First-principles data

cubic perovskite lead metastannate (#221) by DFT (PBEsol) → volume 13.5 Å³ per atom [expt.: PbSnO3 (Fd-3m): volume 15.39 Å³/atom (diffraction)]
BaSrO2 (Imma), C2/m order by DFT-LDA → volume 18.5 Å³ per atom